{"compound": "CaBeSi2P4", "space_group": "#7", "method": "HSE06 hybrid DFT", "theoretical least direct gap [eV]": 2.49, "density [g/cm³]": 2.25, "energy above competing phases [meV/atom]": 161}
{"compound": "CaLaPTe", "space_group": "#160", "method": "HSE06+D3", "theoretical least direct gap [eV]": 1.94, "density [g/cm³]": 4.94, "energy above competing phases [meV/atom]": 60}
{"compound": "Cd2TeI2", "space_group": "#119", "method": "HSE06 hybrid DFT", "theoretical least direct gap [eV]": 2.44, "theoretical band gap with spin-orbit coupling [eV]": 2.13}
{"compound": "CaMgS2", "space_group": "#166", "method": "HSE06 hybrid DFT", "theoretical least direct gap [eV]": 4.68, "density [g/cm³]": 2.63, "energy above competing phases [meV/atom]": 30}
{"compound": "wurtzite GaSb", "space_group": "P63mc", "experimental value": "GaSb (P63mc): band gap = 0.84 eV (nanostructure, monochromated valence EELS onset)", "method": "HSE06 hybrid DFT", "theoretical least direct gap [eV]": 0.74, "theoretical band gap with spin-orbit coupling [eV]": 0.48}
{"compound": "Mn4GaSe4S4", "space_group": "#216", "method": "HSE06 hybrid DFT", "theoretical least direct gap [eV]": 0.39}
{"compound": "LiInN", "space_group": "P-3m1", "method": "HSE06 hybrid DFT", "theoretical least direct gap [eV]": 1.57}
{"compound": "LiSrBiMoO6", "space_group": "P21/m", "method": "HSE06 hybrid DFT", "theoretical least direct gap [eV]": 3.96, "theoretical band gap with spin-orbit coupling [eV]": 3.80}
{"compound": "Hf2ZrSe6", "space_group": "#162", "method": "HSE06 hybrid DFT", "theoretical least direct gap [eV]": 1.98, "theoretical band gap with spin-orbit coupling [eV]": 0.94}
{"compound": "BaNbSbO6", "space_group": "P312", "method": "HSE06 hybrid DFT", "theoretical least direct gap [eV]": 4.12, "theoretical band gap with spin-orbit coupling [eV]": 4.11}
{"compound": "ZnBe2N2", "space_group": "R-3m", "method": "HSE06 hybrid DFT", "theoretical least direct gap [eV]": 2.88}
{"compound": "MgBeAlSi2P5", "space_group": "#1", "method": "HSE06 hybrid DFT", "theoretical least direct gap [eV]": 2.34, "density [g/cm³]": 2.36, "energy above competing phases [meV/atom]": 43}